Computed values

Within HSE06, trigonal MgZnTe₂ in P3m1 is found to have a calculated band gap of 2.29 eV.

Within r2SCAN+rVV10, monoclinic Cs₂MgGeTe₄ in C2 is found to have a calculated band gap of 1.49 eV.

Within r2SCAN, rhombohedral BaNb₂O₆ in R3m is found to have a calculated band gap of 2.63 eV. In experiments on BaNb2O6 (C2221), the band gap is 3.77 eV (powder, diffuse reflectance).

Within r2SCAN+U, rhombohedral LiCuO₂ in R-3m is found to have a calculated band gap of 1.26 eV.